[r2SCAN] Rb₂Co₃S₄ (space group Ibam): compression modulus = 34 GPa
[r2SCAN+rVV10] C₂H₁₀GaN (space group C2/c): compression modulus = 8 GPa
[r2SCAN+rVV10] thallium niobate (TlNbO₃) (space group R-3): compression modulus = 50 GPa
[r2SCAN+U] Ba₂BiFeO₆ (space group Fm-3m): compression modulus = 141 GPa
[r2SCAN] MgFeRh₄Al₂ (space group P4/mmm): compression modulus = 193 GPa
[r2SCAN] LaMg₂Ag₄ (space group I4/mmm): compression modulus = 70 GPa
[r2SCAN+rVV10] C₁₆H₁₂CdN₁₀O₆ (space group P-1): compression modulus = 17 GPa
[r2SCAN] GaAl(PO₄)₂ (space group C2): compression modulus = 15 GPa; vs experiment: Al0.5Ga0.5PO4 (alloy, C2221): bulk modulus = 19 GPa (synchrotron X-ray diffraction in a diamond anvil cell)
[r2SCAN] FePt₅Ga₂ (space group Cmmm): compression modulus = 221 GPa
[r2SCAN+rVV10] AgMg₂InSe₄ (space group I-42m): compression modulus = 52 GPa
[r2SCAN] Cu2RhSe4 (space group P2/m): compression modulus = 77 GPa
[r2SCAN] Hf2NbVGe2 (space group Immm): compression modulus = 162 GPa
[r2SCAN] WFe₆Al₅ (space group Cmmm): compression modulus = 122 GPa
[r2SCAN+rVV10] CaBi2S4 (space group R-3m): compression modulus = 39 GPa
[r2SCAN] NbPt₂Zn (space group P4/mmm): compression modulus = 217 GPa
[r2SCAN+rVV10] La₃AuSnSe₇ (space group P6₃): compression modulus = 57 GPa
[r2SCAN] MgTiAuZn (space group F-43m): compression modulus = 112 GPa
[r2SCAN] Hf₄Rh₇Ge₆ (space group Im-3m): compression modulus = 196 GPa
[r2SCAN] LaPdAgZn (space group R3m): compression modulus = 77 GPa
[r2SCAN] Ca₂RhGa₃ (space group P6₃/mmc): compression modulus = 77 GPa
[r2SCAN] strontium hydride chloride (SrHCl) (space group P4/nmm): compression modulus = 43 GPa
[r2SCAN] Sr₂Au₄InSi₃ (space group P-4m2): compression modulus = 87 GPa
[r2SCAN] Hf₂Ru₆C (space group Fm-3m): compression modulus = 269 GPa
[r2SCAN+U] ZnNi₉O₁₀ (space group P-1): compression modulus = 211 GPa
[r2SCAN+U] iron(III) niobate (FeNbO₄) (space group C2/m): compression modulus = 177 GPa
[r2SCAN] Rh₅Zn₄In (space group P4/mmm): compression modulus = 191 GPa
[r2SCAN] La₃PdCu₂In₃ (space group P-62m): compression modulus = 71 GPa
[r2SCAN] Ba2SrCaRh (space group P4/mmm): compression modulus = 20 GPa
[r2SCAN] LaAuZn (space group P-6m2): compression modulus = 71 GPa
[r2SCAN] Zr3Ni3PdAs4 (space group Pm): compression modulus = 140 GPa
[r2SCAN] Mn₂Ni₉Al (space group P4/mmm): compression modulus = 191 GPa
[r2SCAN] CaNiCu11 (space group C2/m): compression modulus = 128 GPa